First-principles data

[DFT-PBEsol] SnTe (P63/mmc): mean atomic volume = 31.5 Å3/atom; vs observed: SnTe (Fm-3m): volume = 31.55 Å³/atom (diffraction)
[SCAN] W3GaC2 (P63/mmc), -2.4% biaxial strain in the (0001) plane, other dimensions held: average DOS within approximately ±0.4 eV of the Fermi level = 0.581 states/eV per atom
[GLLB-SC] CaGa4O7 (C2/c), +0.5% uniaxial strain along [010]: effective mass of electrons = 0.42 mₑ
[r²SCAN+rVV10] Cr3AgSe8 (C2/m), spins alternating (010) planes: net magnetization = 0.00 μ_B/atom
[DFT-PBEsol] cubic LiCu₄In (No. 216): mean atomic volume = 13.7 Å3/atom
[DFT-HSE06] cubic TiAg₂Al (No. 225): C44 = 78.09 GPa, Voigt-Reuss-Hill Poisson ratio ν_VRH = 0.379
[DFT-HSE06] rhombohedral ZnZrO₃ (zinc zirconate) (No. 161): calculated E_gap = 5.54 eV
[DFT (LDA)] inverse Heusler Fe₂CoSi: average DOS within approximately ±0.2 eV of the Fermi level = 0.526 states/eV per atom, ⟨vF⟩ = 3.377 10⁵ m/s, spin polarization ratio near the Fermi energy = 14.77 %, maximum local spin moment = 2.480 Bohr magnetons, MCA energy (positive for easy-axis anisotropy) = 0.000 meV/atom, magnetocrystalline anisotropy energy per unit volume (positive values favor an easy axis) = 0.000 MJ/m³
[rev-vdW-DF2] monoclinic In₂Ga₄SeS₅ (No. 8), +5.4% shear strain between [010] and [100]: directional harmonic mean hole mass ⟨1/mh*⟩⁻¹ = 0.285 mₑ, E(ε) − E(0) = 3.419 meV/atom, shear stress = 0.839 GPa
[SevenNet-l3i5 (machine-learned potential)] orthorhombic ordered Sc₄As₀.₅P₀.₅Bi₃ (No. 71), +0.5% biaxial strain in the (100) plane: mean atomic volume = 25.7 Å3/atom
[DFT-HSE06] tetragonal MoMnPt₄Al₂ (No. 99): net magnetization = 0.00 μ_B/atom
[DFT-r2SCAN] monoclinic KCuGaF₆ (No. 5): net magnetization = 0.11 μ_B/atom
[DFT-r2SCAN] Rh3Ni3Cu (Cm): average DOS within approximately ±0.2 eV of the Fermi level = 0.983 states/eV per atom, spin polarization ratio near the Fermi energy = -47.27 %, maximum local spin moment = 0.956 Bohr magnetons
[PET-OMAD-S (machine-learned potential)] Pb3Zn5S6Te2 (P3m1) (remark: without LO-TO splitting): ω_max(Γ) = 323 cm⁻¹
[HSE06+D3(BJ)] trigonal ordered Zr₀.₆Hf₀.₄S₁.₄Se₀.₆ (No. 156): calculated E_gap = 0.80 eV
[r²SCAN+SOC] BiVCl6 (R-3), +2% uniaxial strain along [0001]: average DOS within approximately ±0.2 eV of the Fermi level = 0.745 states/eV per atom, maximum local spin moment = 1.930 Bohr magnetons, maximum absolute site-resolved orbital moment m_orb = 0.081 Bohr magnetons